crystal  symmetry  case  experiment  functional  remark  theoretical E_gap [eV]
HgCl2  Cmc21  on the lattice of HgBr2  unstrained HgCl2 (Pnma): band gap 4.4 eV  HSE06@PBE  -  4.3
C18H10Cl2O2S2  #2  -  optical gap 2.08 eV (295 K, optical spectroscopy)  DD-PBE0  -  2.9
Pt2RuAl4  #160  using the Ni2RuAl4 cell parameters  -  DFT-HSE06  -  0.0
RbYbO2  #166  -  -  DFT-HSE06  doubtful: two programs disagree under PBEsol; 4f levels left out  5.2
Ag4SnSiS6  #8  [100], [010] shear strain component = +1.5%  -  HISS  -  1.5
TiSSe  #24  -  -  DFT-HSE06  -  1.7
orthorhombic BaSi2  -  (100) in-plane biaxial strain of +3.6%, no out-of-plane cell relaxation  unstrained BaSi2 (orthorhombic BaSi2 type, Pnma): band gap 1.3 eV (300 K, indirect)  evGW@r2SCAN  -  1.7
CoPtNi3Al5  #139  -  -  DFT-r2SCAN  -  0.0
BaMgAu2As2  #164  -  -  EV93  -  0.0
C4H12F4O2Se2Sn2  #2  pressure: 2 GPa  -  DD-r2SCANH  -  6.0
CaRu2BPb2  #123  -  -  DFT-HSE06  -  0.0
YSiGe  #187  33% unlike-species pairs, P-6m2 ordering  -  DFT-r2SCAN  -  0.0
MnAu8Cu2  #12  (100) plane strained biaxially by +1.5%  -  HSEsol  -  0.0
PbO2  #62  -  PbO2 (β, P42/mnm): optical gap 1.7 eV  AM05  -  0.0
C4N5S3  P-1  +1% uniaxial strain along [010]  -  HSE12  -  0.0
moissanite-6H (SiC)  -  [1-100], [11-20] shear strain component = +0.75%  unstrained SiC (6H, P63mc): band gap 3.05 eV (approximate)  HLE17  -  2.8